DFT (PBEsol) gives Zr4BN3 in Pm-3m, No. 221 a magnetic moment of 0.00 Bohr magnetons per atom.
DFT (r2SCAN) predicts that Sc24Al40O95S in P1 has a D_calc of 3.84 g/cm³, an E_hull (compound itself excluded from the hull) of 44 meV/atom and a cohesive energy of 6.66 eV/atom.
DFT (r2SCAN) gives a neutral aluminum vacancy in MgAl2GeN4 in I-42m, No. 121 (aluminum-rich environment) a formation energy E_f of 9.35 eV.
DFT (r2SCAN) predicts that YNiGe3 in Cmmm has a mean formation energy of a set of vacancies of 1.32 eV.
DFT (r2SCAN) gives the (211) Tm2Cu2Hg surface in P4/mbm, No. 127 a surface formation energy of 1.26 J m⁻².
r2SCAN+U predicts that perovskite YMnO3 has a V/N of 11.4 Å^3/atom. In the lab, YMnO3 (P63cm) shows a volume of 12.52 Å³/atom (200 K, diffraction).
DFT (r2SCAN) predicts that the (0001) Hf3ZnC2 surface in P6_3/mmc, No. 194 has an oxygen adsorption energy calculated with the r²SCAN functional of -3.829 eV.
hybrid DFT (HSE06) gives LiTl5O8 in F-43m, No. 216 a calculated lowest direct bandgap of 0.42 eV, a D_calc of 9.34 g/cm³ and an E_hull (compound itself excluded from the hull) of 54 meV/atom.
DFT (r2SCAN) predicts that LaBr2F in P6_3/mmc, No. 194 has a V/N of 28.1 Å^3/atom.
DFT (r2SCAN) gives the (210) TiFe5 surface in F-43m, No. 216 an E_vac − E_F of 3.90 eV.
DFT (r2SCAN) predicts that the (001) Ba2HfO4 surface in I4/mmm, No. 139 has a semilocal EA of 0.01 eV and an ionisation potential from a semi-local functional of 3.85 eV.
r2SCAN+D4 predicts that laitakarite (Bi4Se3) has a compression modulus of 35 GPa.
DFT (r2SCAN) gives the (101) ScMgCo4B4 surface in P2_1/m, No. 11 (spin-paired calculation) a surface formation energy of 2.22 J m⁻².
DFT (r2SCAN) predicts that the (5-4-13) Nb8Rh surface in R-3, No. 148 has an E_vac − E_F of 3.81 eV.
HSE06 with spin-orbit coupling where it matters, averaged at 300 K, over all directions predicts that AgCuZnSnTe4 in I-4, No. 82 (carriers: holes) has a direction-averaged hole mass from HSE06 of 0.42 mₑ.
the study of adsorption in BEEF-vdW (on RPBE's structures) gives the (111) ScPd6Cu surface in Fm-3m, No. 225 a BEEF-vdW ensemble spread of the C* binding energy of 0.41 eV, a BEEF-vdW ensemble standard deviation of the CH3 adsorption energy of 0.14 eV and a BEEF-vdW ensemble uncertainty in the adsorption energy difference between C and CH3 of 0.39 eV.
DFT (r2SCAN) gives the (112) Ag16Al15AsTe8Se24 surface in P1, No. 1 a surface formation energy of 0.35 J m⁻².
DFT (r2SCAN) gives Mg2MnPd6 in P4_2/mnm, No. 136 an E_form of the lowest-energy stoichiometric antisite pair of 0.11 eV.
DFT (r2SCAN) gives BaRu2O8 in C2/m, No. 12 (remark: the crystal is unstable) an energy cost of O2 loss of -1.04 eV per molecule.
DFT (r2SCAN) gives Fe2Co2Ge in R-3m, No. 166 (remark: 70% if the elements aren't told apart) a fraction of the Wulff shape covered by the predominant {hkl} family of 39 %.
DFT (r2SCAN) predicts that Th5Si4 in P4_12_12, No. 92 has a compression modulus of 88 GPa.
hybrid DFT (HSE06) predicts that Mg2O(SO4) in C2/m, No. 12 has a calculated lowest direct bandgap of 6.51 eV.
r2SCAN+rVV10 gives BaIn2Te4 in I422, No. 97 an enthalpy of formation of -0.95 eV/atom.
DFT (r2SCAN) gives the (110) LuAu2 surface in I4/mmm, No. 139 a surface formation energy of 1.11 J m⁻².